Ta2WMoS8 [Pmm2], -3% biaxial strain in the (010) plane
functional: PBE+D3(BJ)
DOS within ~0.4 eV of E$_{F}$: 0.434 states/eV per atom

Co2 Cu1 Ni1 [R$\bar{3}$m]
functional: PBE
net magnetic moment μ: 1.0 Bohr magnetons per atom

silver sulfide (Ag$_{2}$S) [Cmcm]
functional: PBEsol
volume: 19 A^3/atom
lab value: Ag2S (P21/c): volume 18.93 Å³/atom (diffraction)

Co2 Fe1 Si6 [P$\bar{3}$m1]
functional: PBEsol
volume: 13 A^3/atom

CdZnTe2 [P-4m2], +2.4% biaxial strain in the (110) plane
functional: r2SCAN
hole effective mass (harmonic mean over directions): 0.208 m_0
strain energy E$_{s}$: 5.694 meV atom⁻¹
⟨σ$_{∥}$⟩ (tension positive): 1.165 GPa

Ga1 In1 P1 Sb1 [R3m], -2.4% strain applied along the [0001] axis
functional: PBE
a-axis lattice constant: 4.313 Å
c-axis length: 20.93 Å
ρ$_{calc}$: 4.982 g/cm³
mean NN distance: 2.576 Å
smallest first-neighbour distance of gallium: 2.562 Å
maximum distance from Ga to its first-shell neighbors: 2.656 Å

PdCo7 [Fmmm]
functional: rev-vdW-DF2
net magnetic moment μ: 1.5 Bohr magnetons per atom

Hf2 O10 Zr3 [R$\bar{3}$m]
functional: SevenNet-l3i5+D3(BJ) (machine-learned potential)
remark: without LO-TO splitting
highest optical phonon frequency at Γ: 624 cm^-1

L12 Ni$_{3}$Ge [Pm$\bar{3}$m]
functional: LDA
lowest Γ-point phonon frequency excluding acoustic modes (imaginary reported as negative): 168.0 cm^-1

Hf1 N4 Si2 [P2$_{1}$/m]
functional: PBEsol
⟨d$_{NN}$⟩ (Hf site, 4-fold coordination): 2.034 Å

cubic lanthanum aluminate [Pm$\bar{3}$m]
functional: SCAN
CBM effective mass: 0.55 m_0

Si1 Zn2 [I4$_{1}$/amd], constrained to the Zn$_{2}$Ge lattice
functional: PBEsol
DOS within ~0.2 eV of E$_{F}$: 0.395 states/eV per atom

B1 Ga1 P2 [P$\bar{4}$m2]
functional: r2SCAN
remark: without LO-TO splitting
highest optical phonon frequency at Γ: 682 cm^-1

orthorhombic TiNiSi [Pnma]
functional: WC
DOS within ~0.4 eV of E$_{F}$: 0.528 states/eV per atom

Bi2 Sb1 Sc1 Te6 [R3m], -1.2% isotropic strain within the (0001) plane
functional: PET-MAD-S 1.6+D3(BJ) (machine-learned potential)
strain energy E$_{s}$: 2.075 meV atom⁻¹
⟨σ$_{∥}$⟩ (tension positive): -0.849 GPa

zinc germanium nitride (ZnGeN$_{2}$) [R3m]
functional: MACE-MPA-0 (machine-learned potential)
bulk modulus B$_{0}$: 147 GPa

zinc-blende beryllium selenide [F$\bar{4}$3m]
functional: HSE06@PBE
calculated E$_{g}$^dir: 5.250 eV
lab value: smallest direct gap 5.5 eV (zincblende, direct gap at zone centre)

ScVMo2 [P2/m]
functional: optB88-vdW
remark: doubtful: it includes the strain energy of another functional's geometry
heat of formation: 0.1 eV/atom

S3 Se1 Sn2 [Imm2], +2.4% strain applied along the [100] axis
functional: vdW-DF
CBM effective mass: 0.42 m_0

In1 N3 Sc1 Y1 [Cm], shear strain of +1.5% between the [001] and [010] directions
functional: PBEsol
CBM effective mass: 0.36 m_0

cubic perovskite yttrium orthoaluminate
functional: RPBE
remark: doubtful: it includes the strain energy of another functional's geometry
heat of formation: -3.0 eV/atom
lab value: YAlO3 (perovskite, Pnma): formation enthalpy -1813.4 kJ/mol (298 K)

Hf2TiVO8 [Pm]
functional: PBEsol
net magnetic moment μ: 0.1 Bohr magnetons per atom

Cd2 S1 Se1 [I2$_{1}$2$_{1}$2$_{1}$], +2% isotropic strain within the (001) plane
functional: r2SCAN
maximum distance from S to its first-shell neighbors: 2.570 Å
ε$_{zz}$ (z normal to the (001) plane): -3.046 %

C15 Laves phase BaPd$_{2}$, biaxially strained by +2.4% in the (001) plane, cell otherwise fixed
functional: PBE+rVV10L
remark: doubtful
DOS within ~0.2 eV of E$_{F}$: 0.246 states/eV per atom

ZrO2 [Ccce], on the lattice of TiO2
functional: r2SCAN
low-frequency dielectric constant: 29
lab value: unstrained ZrO2 (phase not stated): static permittivity 25 (approximate value)

Ge1 Lu3 N3 O2 [Fmm2]
functional: r2SCAN
ρ$_{calc}$: 10.35 g/cm³
mean NN distance: 2.023 Å
a-axis lattice constant: 8.940 Å
cell parameter along the b axis: 10.97 Å
c-axis length: 8.786 Å
average Lu-site bond length (first coordination sphere): 2.515 Å

Ge2 S5 Sb2 [Cm]
functional: PET-OMat-S (machine-learned potential)
volume: 25 A^3/atom

Cd1 Mn2 Ni1 Sb2 [R3m]
functional: MACE-MPA-0 (machine-learned potential)
elastic constant C$_{44}$: 9.87 GPa

tantalum nitride (TaN) [P6$_{3}$/mmc], constrained to the MoN lattice
functional: PET-OMAD-S (machine-learned potential)
lowest Γ-point phonon frequency excluding acoustic modes (imaginary reported as negative): 106.6 cm^-1

Al3 As2 In1 Sb2 [Pmm2]
functional: SevenNet-l3i5 (machine-learned potential)
lowest Γ-point phonon frequency excluding acoustic modes (imaginary reported as negative): 44.46 cm^-1

Cd2I3Cl [R-3m]
functional: PET-OMAD-S+D3(BJ) (machine-learned potential)
remark: without LO-TO splitting
highest optical phonon frequency at Γ: 182 cm^-1

BiSb3Te6 [Cm], +3% biaxial strain in the (100) plane
functional: PBE+D3(BJ)
maximum distance from Sb to its first-shell neighbors: 3.314 Å
ε$_{zz}$ (z normal to the (100) plane): -3.178 %